Within PBE0-1/3, orthorhombic BaMgO2 [#62] is found to have a calculated lowest direct bandgap of 6.352 eV. MgTe [F-43m] (+6.75% shear strain between [001] and [110]) was studied in r2SCAN50, where its calculated lowest direct bandgap equals 5.245 eV. When unstrained MgTe (zincblende, F-43m) is measured, the band gap is 3.4 eV (direct, low temperature). Within r2SCANh, tetragonal Cu2InGaTe4 [#121] is found to have a calculated lowest direct bandgap of 0.847 eV. As measured, Cu2InGaTe4 (alloy, I-42d) has a band gap of 1.27 eV (film, optical absorption). Within HSE12s, Hf3TeSe5 [P31m] is found to have a calculated lowest direct bandgap of 1.794 eV. cubic double perovskite Sr2AlTaO6 (uniaxial strain ε = -1.2% along [001]) was studied in ωB97X, where its calculated lowest direct bandgap equals 10.37 eV, its strain energy equals 1.386 meV per atom and its stress along the uniaxial loading direction (positive for tension) equals -2.987 GPa. Within TPSSh, tetragonal Al8NP7 [#115] (at p = 6 GPa) is found to have a calculated lowest direct bandgap of 1.490 eV. Within DFT-HSE06, chalcopyrite AgGaS2 (ε_biax = +3% in the (110) plane, all other strains zero) is found to have a calculated lowest direct bandgap of 2.070 eV, a strain energy of 16.63 meV per atom and a mean in-plane normal stress in the tension-positive convention of 3.805 GPa. When unstrained AgGaS2 (I-42d) is measured, the band gap is 2.64 eV (optical absorption edge). Within DFT-PBEsol, Zn2GeSiSb3P [P1] is found to have a calculated lowest direct bandgap of 0.416 eV. monoclinic GaAl3As3Sb [#8] (-0.5% (100) biaxial strain) was studied in DFT-PBEsol, where its calculated lowest direct bandgap equals 0.981 eV. Within DFT (LDA), MgSnO3 [R-3c] is found to have a calculated lowest direct bandgap of 2.243 eV. Within r2SCAN0, rhombohedral ordered Sc0.625Ga0.375N [#166] (fixed Sc5Al3N8 cell) is found to have a calculated lowest direct bandgap of 3.693 eV. Within DFT-PBEsol, orthorhombic Ca4Bi6O13 [#38] is found to have a calculated lowest direct bandgap of 1.805 eV. Measurements on Ca4Bi6O13 (Amm2) find a band gap of 2.82 eV (powder, diffuse reflectance).